Simulation summary

InB₅P₂Sb₄ (P3m1)
functional: MACE-MPA-0 (machine-learned potential)
c44: 35.52 GPa
polycrystalline Poisson's ratio ν (Hill average): 0.330
hardness (Vickers, empirical estimate): 6.351 GPa
longitudinal sound velocity vl (polycrystalline): 5.578 km/s
S-wave velocity of the polycrystalline material: 2.807 km/s
θD from the mean sound velocity: 353.6 K

dolomite (CaMgC₂O₆)
functional: PBEsol
static dielectric constant ε0: 7.8
experiment: static permittivity = 8 (dolomite)

SnBi (I4̄m2), under biaxial strain of +2.4% in the (100) plane
functional: PBEsol
volume: 30.2 A^3/atom

LiSbSe₂ (I4₁/amd), under biaxial strain of +0.75% in the (100) plane
functional: HSEsol
calculated bandgap: 0.00 eV

CaTiCl5 (C2/c), +0.75% uniaxial strain along [001]
functional: PBEsol
volume: 25.7 A^3/atom

InAlO₃ (Pm3̄m), pressure: 9 GPa
functional: PBE+D3(BJ)
average DOS within approximately ±0.2 eV of the Fermi level: 0.218 states/eV per atom

Cd₃MnAs₂I₂ (P3m1), spins antiparallel between neighbouring (0001) planes
functional: PBEsol
largest atomic spin magnetic moment: 4.201 μB
energy relative to the FM-initialized state: 18.54 meV per Mn atom

ordered Ta₀.₅Nb₀.₅N (P6̄m2), under biaxial strain of +1% in the (0001) plane
functional: PBEsol
average DOS within approximately ±0.2 eV of the Fermi level: 0.204 states/eV per atom
avg. Fermi velocity vF: 4.518 10⁵ m/s

Cd₂HgSeTe₂ (P3m1)
functional: PBEsol
volume: 32.3 A^3/atom

Hf₂TaTiO₈ (Pmm2)
functional: SevenNet-l3i5 (machine-learned potential)
lowest optical-branch frequency at the BZ center (negative for an imaginary mode): -63.24 cm-1

Mg2CuHgO4 (R3m)
functional: PBE+D3(BJ)
magnetic moment: 0.13 Bohr magnetons per atom

ZnO (zinc monoxide), under biaxial strain of -0.75% in the (0001) plane
functional: PBEsol
ΔE vs. the undeformed cell: 1.234 meV/atom
average in-plane normal stress (+ tensile, − compressive): -1.582 GPa

TlScS₂ (P6₃/mmc), under biaxial strain of +1% in the (0001) plane
functional: PBEsol
lattice constant a: 3.766 angstrom
c-axis length: 14.64 angstrom
D_calc: 5.789 g/cc
mean distance to the closest neighbouring atom: 2.724 angstrom
minimum first-shell distance around Sc: 2.586 angstrom
distance from Sc to its farthest first-shell neighbor: 2.586 angstrom
experiment: unstrained TlScS2 (P63/mmc): a = 3.761, c = 14.942 Å (powder)

MnAu₂ (I4/mmm)
functional: CHGNet 0.3.0 (machine-learned potential)
volume: 17.1 A^3/atom

Ni₃Al₂Sb₂ (Cm), +1.2% [001]/[010] shear strain
functional: PBE
mean distance to the closest neighbouring atom: 2.498 angstrom
minimum first-shell distance around Al: 2.458 angstrom
distance from Al to its farthest first-shell neighbor: 3.185 angstrom

GaB5N5P (Cm)
functional: PET-MAD-S 1.6+D3(BJ) (machine-learned potential)
remark: without LO-TO splitting
highest optical phonon frequency at Γ: 1414 cm-1

Sc2SSe2 (P-6m2)
functional: MACE-MPA-0 (machine-learned potential)
VRH shear modulus G: 19.40 GPa
Hill Young's modulus EH: 52.17 GPa
c11: 96.45 GPa
c12: 70.06 GPa
c13: 3.52 GPa
c33: 156.6 GPa

ordered PbSe₀.₅Te₀.₅ (P3m1)
functional: PBE
volume: 40.9 A^3/atom

face-centered cubic elemental thallium
functional: PBEsol
volume: 28.4 A^3/atom
experiment: Tl (P63/mmc): volume = 28.04 Å³/atom (5 K, diffraction)

Eu₆AgIn (P6̄m2)
functional: r²SCAN
remark: doubtful
average DOS within approximately ±0.2 eV of the Fermi level: 0.879 states/eV per atom
spin polarization P close to the Fermi level: 37.81 %

rocksalt caesium chloride (Fm3̄m)
functional: PBE+D3(BJ)
volume: 42.4 A^3/atom
experiment: volume = 43.24 Å³/atom (diffraction)

MgGeN2 (P3m1)
functional: PBE
remark: doubtful: it includes the strain energy of another functional's geometry
enthalpy of formation: -0.33 eV per atom

ordered NaPbCl₁.₅I₁.₅ (P4̄m2), pressure: 2 GPa
functional: PBE
electron effective mass m*: 0.39 m0

Sn3Si4C3Ge4 (R3m), at 6 GPa
functional: r2SCAN+rVV10
relative volume change: -7.314 %

Cs₂Se (dicesium selenide) (P2₁/c)
functional: PBE
volume: 46.5 A^3/atom

Te₂TiO₆ (P2₁/c)
functional: MACE-MPA-0 (machine-learned potential)
volume: 16.8 A^3/atom

IrCuAl₆ (P6̄m2), pressure: 2.5 GPa
functional: WC
calculated bandgap: 0.00 eV

SiC₇ (P4̄3m), (001)-plane biaxial strain: +2%, cell clamped out of plane
functional: HSE06@PBE
calculated bandgap: 3.34 eV

PdNi (P3̄m1)
functional: PBEsol
average DOS within approximately ±0.2 eV of the Fermi level: 2.010 states/eV per atom
avg. Fermi velocity vF: 1.965 10⁵ m/s
spin polarization P close to the Fermi level: -75.22 %
largest atomic spin magnetic moment: 0.848 μB

wurtzite SiGe (P63mc), +1% biaxial strain in the (0001) plane
functional: PBEsol
lattice constant a: 3.938 angstrom
c-axis length: 6.419 angstrom
D_calc: 3.880 g/cc
mean distance to the closest neighbouring atom: 2.409 angstrom
minimum first-shell distance around Ge: 2.409 angstrom
distance from Ge to its farthest first-shell neighbor: 2.413 angstrom

InB₃N₃As (Pmm2)
functional: PBE+D3(BJ)
volume: 17.6 A^3/atom

LiLu2Pt (Fm-3m), on the lattice of LiSc2Pt
functional: LDA
average DOS within approximately ±0.2 eV of the Fermi level: 0.634 states/eV per atom
avg. Fermi velocity vF: 3.112 10⁵ m/s